Computed values

* La2MgGe2 (P4/mbm), neutral point defect V_Mg, 30-atom host supercell: LDA average DOS within approximately ±0.4 eV of the Fermi level 0.496 states/eV per atom
* Nb7Ta2 (C2/m), (0 1 0)-oriented surface, 4.6 Å slab: r²SCAN average nearest-neighbour interatomic distance 2.689 Å, extent of the slab's atomic coordinates along the surface normal 2.231 Å, minimum interatomic distance 2.677 Å
* Mg2C3 (dimagnesium tricarbide) (C2/m), point defect Ag_Mg, 1 of 24 replaced: r²SCAN unit-cell parameter a 4.741 Å, b 4.671 Å, unit cell dimension c 5.115 Å, ⟨d_NN⟩ (dopant site, 6-fold coordination) 2.437 Å, ΔV/V (per-atom volumes) 0.863 %
* Ta2ZrHfSe8 (C2/m), isolated sheet, 2 monolayers: BEEF-vdW average DOS within approximately ±0.2 eV of the Fermi level 0.389 states/eV per atom
* HgTl (Pm-3m), (110) surface, 8.0 Å film: optB86b-vdW (remark: doubtful: it includes the strain energy of another functional's geometry) specific surface energy 0.42 J/m^2
* La6In2N (Fm-3m): HISS computed E_gap 0.00 eV
* Mo2S3Te (Cm): r2SCAN+D3(BJ) volume 19.7 Å^3/atom
* KBiS2 (P-3m1), (11-20) surface, 8.1 Å film: LAK computed direct band gap 2.417 eV; vs measured: bulk KBiS2 (alloy, Fm-3m): band gap 1.23 eV (diffuse reflectance)